Calculated properties

PBEsol gives Ni3N2 (R-3c) a volume of 9.1 Å³/atom.
BLYP predicts that AlB2-type TiB2 (P6/mmm) (+1.2% uniaxial strain along [11-20]) has a volume of 8.9 Å³/atom. Measurements on unstrained TiB2 (P6/mmm) find a volume of 8.59 Å³/atom (diffraction).
HSE06 predicts that tetragonal BaMgAsH (P4/nmm) has a volume of 23.0 Å³/atom.
PET-OMat-S+D3(BJ) (machine-learned potential) gives monoclinic C4H10N12O8 (C2/c) (remark: doubtful: it relaxed to a cell whose proportions differ from the given one's by over 8%) a volume of 10.0 Å³/atom. Measurements on it find a volume of 10.27 Å³/atom (296 K, diffraction).
PET-MAD-S 1.6 (machine-learned potential) gives monoclinic Hf2Nb2C3 (C2/m) a volume of 13.3 Å³/atom.
PBEsol predicts that rhombohedral Ca2NiPdO6 (R3) has a volume of 11.7 Å³/atom.
r2SCAN+SOC predicts that orthorhombic Nb2TaVGe2 (Immm) has a volume of 16.2 Å³/atom.
r²SCAN predicts that Rb2SrCaAsP (Pm) (+1.5% uniaxial strain along [100]) has a volume of 36.5 Å³/atom.
PBEsol gives tetragonal Sc2OsNi (P4/mmm) a volume of 15.7 Å³/atom.
PET-MAD-S 1.6+D3(BJ) (machine-learned potential) gives monoclinic W4S3Se5 (Pm) (+1.6% biaxial strain in the (001) plane) a volume of 20.2 Å³/atom.
CHGNet 0.3.0+D3(BJ) (machine-learned potential) gives urea (CH4N2O) (P-421m) (at 4 GPa) a volume of 7.6 Å³/atom. Experimentally, CH4N2O (P-421m) at ambient pressure has a volume of 9.11 Å³/atom (293 K, diffraction).
PBEsol gives orthorhombic W4Ir2PtAg (Pmm2) (-1% biaxial strain in the (001) plane) a volume of 14.8 Å³/atom.